Calculated properties

In the lab, LiZnP (F-43m) shows a volume of 16.08 Å³/atom (diffraction). Calculations on LiZnP (space group F-43m) with DFT-LDA yield a V/N of 14.7 Å^3/atom.
With HSE12, we obtain for LaNi2Ge2 (space group I4/mmm) a lowest ω_opt(Γ) (< 0 if imaginary) of 34.29 cm^-1.